Computed values

compound & symmetry & functional & enthalpy of formation [eV per atom] & experiment \\
\hline
Ti3Te2O12 & P312 & r2SCAN & -2.12 & - \\
MgFeIr2 & Fm-3m & r2SCAN & -0.29 & - \\
TiV2N3 & P-3m1 & r2SCAN & -1.49 & - \\
LaAgAl3 & I4mm & r2SCAN & -0.47 & - \\
TiMnIr2 & Fm-3m & r2SCAN & -0.78 & - \\
Mg2InAlO5 & Cmcm & r2SCAN & -2.70 & - \\
LiAgGaAlO4 & Pc & HSE06 & -2.01 & - \\
Li2La6Y2Si6O24(O2) & P-1 & r2SCAN & -3.35 & - \\
MgHg2Cd2Te5 & I-4m2 & r²SCAN+rVV10 & -0.47 & - \\
Ni5Zn3GaAs & R3m & r²SCAN+rVV10 & -0.24 & - \\
ThRh2As & Pnma & r2SCAN & -1.00 & - \\
CsRbAl2Te4 & C2/c & r²SCAN+rVV10 & -0.99 & - \\
LiTlCd2Se4 & I-42m & r²SCAN+rVV10 & -0.72 & - \\
Ir4Sn5 & P-4c2 & r2SCAN & -0.22 & - \\
YZrSiS2 & P4/nmm & r2SCAN & -1.66 & - \\
Zn3TeI4 & I-4m2 & r²SCAN+rVV10 & -0.63 & - \\
BaTh(BO3)2 & R-3 & r2SCAN & -3.24 & - \\
Ag16FeAl7B8O32 & I-4 & r2SCAN & -1.80 & - \\
In2Ti2O7 & Fd-3m & r2SCAN & -2.54 & - \\
Sc2CSe & Fd-3m & r2SCAN & -1.35 & - \\
Ge(SO4)(SeO3) & P-3 & r²SCAN+rVV10 & -1.27 & - \\
Ta2WS6 & Cm & r2SCAN & -1.09 & - \\
ScPt & P6_3/mmc & r2SCAN & -1.22 & ScPt (Pm-3m): formation enthalpy -209.6 kJ/mol \\
Sc7O3N4 & R3 & r2SCAN & -2.70 & - \\